DFT results

Sn2GeAs4 [P-421m]
functional: r2SCAN+rVV10
volume: 25.3 Å³/atom

cubic TiO [#221]
functional: r2SCAN+U
volume: 11.4 Å³/atom
experimental value: TiO (Fm-3m): volume 9.89 Å³/atom (diffraction)

Ca2TcSiO6 [P21/c]
functional: hybrid DFT (HSE06)
computed least direct gap: 3.06 eV
density: 4.86 g/cm³
energy above competing phases: 130 meV/atom

orthorhombic Mn3FeBe2B4 [#38]
functional: DFT (r2SCAN)
volume: 7.7 Å³/atom

tetragonal Nb8C [#123]
functional: DFT (r2SCAN)
formation energy: -0.13 eV/atom

hexagonal Ti7CrGa4 [#194], double counting: fixed, bands: pbesol, kelvin: 600
functional: PBEsol+DMFT at 600 K with a fixed double counting, paramagnetic
paramagnet's gap by DMFT: 0.0 eV
lasting local moment by DMFT: 2.34 μB
instantaneous local moment by DMFT: 3.07 μB

tetragonal Cs4(OH)I3 [#99]
functional: diffusion Monte Carlo on cohesion (with LDA's fixed nodes, against r2SCAN)
correction by diffusion Monte Carlo to the cohesive energy: 0.12 eV per atom

hexagonal Ti4VMoC3N3 [#186]
functional: DFT (r2SCAN)
shear modulus: 210 GPa
Young's modulus: 512 GPa

rhombohedral Cr2Cu5Ga3 [#160]
functional: DFT (r2SCAN)
density: 7.77 g/cm³
energy above competing phases: 97 meV/atom
cohesive energy: 3.51 eV/atom
states at Fermi level: 0.28 per eV per atom

orthorhombic ordered Hg0.5Cd0.5O [#51], (010)-oriented surface
functional: r2SCAN+rVV10
surface energy: 0.59 J/m2

orthorhombic Hg2PoTe [#65]
functional: r2SCAN+rVV10
formation energy: -0.03 eV/atom

monoclinic Sc2GaTiO5 [#12]
functional: r2SCAN+U
formation energy: -3.23 eV/atom